Calculated properties

Calculations on NaCl-type yttrium monoselenide with r²SCAN (remark: without LO-TO splitting) yield a highest-frequency Γ mode without LO–TO splitting of 207 cm⁻¹.
Calculations on w-boron nitride in P63mc, hexagonal ((10-10)-plane biaxial strain: -2%) with GGA-PBEsol (remark: without LO-TO splitting) yield a highest-frequency Γ mode without LO–TO splitting of 1147 cm⁻¹. In experiments on unstrained BN (hexagonal, AA' stacking, P63/mmc), the highest zone-centre phonon is 1367 cm⁻¹ (infrared spectroscopy).
Calculations on O3-sodium cobalt oxide ((0001) in-plane biaxial strain of +1%, no out-of-plane cell relaxation) with r²SCAN yield a mean distance to the closest neighbouring atom of 2.039 Å, a min. O–1NN distance of 1.946 Å and a maximum first-shell bond length around oxygen of 1.946 Å.
Calculations on gallium nitride (GaN) (ε_[0001] = -2%, uniaxial) with PBE+rVV10L yield a mean atomic volume of 11.5 Å³ per atom. In the lab, unstrained GaN (P63mc) shows a volume of 11.52 Å³/atom (diffraction).
Calculations on Ti2VCN2 in I4mm, tetragonal with r²SCAN yield a mean atomic volume of 9.4 Å³ per atom.
Calculations on body-centered cubic tantalum (under 8 GPa) with r²SCAN yield an average DOS within approximately ±0.2 eV of the Fermi level of 1.214 states/eV per atom and a ⟨v_F⟩ of 6.411 10⁵ m/s.
Calculations on Ag2CuIn in P-6m2, hexagonal with GGA-PBE (remark: doubtful: it includes the strain energy of another functional's geometry) yield a ΔE_f of 0.13 eV atom⁻¹.
Calculations on B1 rubidium fluoride (under 1 GPa) with LDA yield a mean atomic volume of 20.0 Å³ per atom. In experiments on RbF (Fm-3m) at ambient pressure, the volume is 22.43 Å³/atom (diffraction).
With MACE-MPA-0 (machine-learned potential), we obtain for TiAlN2 in P-4m2, tetragonal a ΔE_f of -1.30 eV atom⁻¹.
Calculations on RbW3 in Fm-3m, cubic with GGA-PBEsol yield a mean atomic volume of 17.8 Å³ per atom.
Calculations on hexagonal sodium antimonide in P63/mmc, hexagonal ((0001)-plane biaxial strain: +1%) with GGA-PBEsol (remark: without LO-TO splitting) yield a highest-frequency Γ mode without LO–TO splitting of 203 cm⁻¹.
With LDA, we obtain for Cd2MgS3 in I-4m2, tetragonal a computed electronic band gap of 1.50 eV.
Calculations on zinc-blende BeSe in F-43m (+2.4% uniaxial strain along [110], other dimensions held) with B3LYP yield a computed direct band gap of 5.766 eV. In experiments on unstrained BeSe (zincblende, F-43m), the smallest direct gap is 5.5 eV (direct gap at zone centre).
With GGA-PBEsol, we obtain for fluorite-type PtSn2 an a-axis length of 6.452 Å, a crystal density of 10.70 g/cm³ and a mean distance to the closest neighbouring atom of 2.794 Å. In the lab, it shows a = 6.426 Å (fluorite or antifluorite type).
With PBE0@PBE, we obtain for ordered ZnS0.5Se0.5 in P-4m2, tetragonal ((001)-plane biaxial strain: +3%) a computed electronic band gap of 3.30 eV.
Calculations on NaNbS2 in P63/mmc with optB88-vdW yield a direction-averaged hole mass m_h (harmonic mean) of 0.657 m0.
Calculations on hexagonal diamond Si in P63/mmc (+0.5% uniaxial strain along [11-20]) with GGA-PBEsol yield a mean atomic volume of 20.1 Å³ per atom. Experimentally, unstrained Si (Fd-3m) has a volume of 20.02 Å³/atom (300 K, diffraction).
Calculations on Hf2Al in I4/mcm, tetragonal with GGA-PBEsol yield a crystal density of 10.74 g/cm³, a mean distance to the closest neighbouring atom of 2.785 Å, an a-axis length of 6.766 Å, a c-axis length of 5.186 Å and an average Al-site bond length (10 nearest neighbors) of 2.823 Å. When it is measured, the density is 10.283 g/cm³ (X-ray) and a = 6.785, c = 5.385 Å (CuAl2 type).
Calculations on LaPb3 in Pm-3m, cubic with GGA-PBE yield a mean atomic volume of 30.8 Å³ per atom. When it is measured, the volume is 30.16 Å³/atom (diffraction).
With EAM (force field), we obtain for CuAl in P63/mmc, hexagonal (remark: doubtful: it relaxed to a cell whose proportions differ from the given one's by over 8%) a bulk modulus of 79 GPa.
With GGA-PBEsol, we obtain for AgCuAl2 in P2/m a bulk modulus of 112 GPa.
Calculations on B2 ScRu in Pm-3m with GGA-PBEsol yield a mean atomic volume of 15.9 Å³ per atom. Experimentally, it has a volume of 16.43 Å³/atom (diffraction).
Calculations on CoAgAl2 in Fm-3m, cubic with GGA-PBEsol yield a lowest q = 0 optical phonon frequency ν_opt (minus sign if imaginary) of 129.5 cm⁻¹, a λ_e-ph of 0.488 and an electron MFP at 300 K of 8.561 nm.
With r²SCAN, we obtain for ordered In0.5Al0.5N in R-3m, rhombohedral a computed direct band gap of 2.983 eV. In the lab, In0.5Al0.5N (alloy, wurtzite, P63mc) shows an optical gap of 2.56 eV (film, sputtered on sapphire, degenerate n-type 10^20-10^21 cm-3, Burstein-Moss shifted).